Calculated properties

According to PET-OMAD-S (machine-learned potential), CsBiRe2O8 [P-3m1, trigonal] (+1.5% (0001) biaxial strain) has an average volume per atom of 22.4 Å³ per atom. As measured, TaCo3 (Pm-3m) at ambient pressure has a volume of 12.36 Å³/atom (diffraction). According to MACE-MPA-0 (machine-learned potential), TaCo3 [P3m1, trigonal] (at 5 GPa) has an average volume per atom of 12.2 Å³ per atom.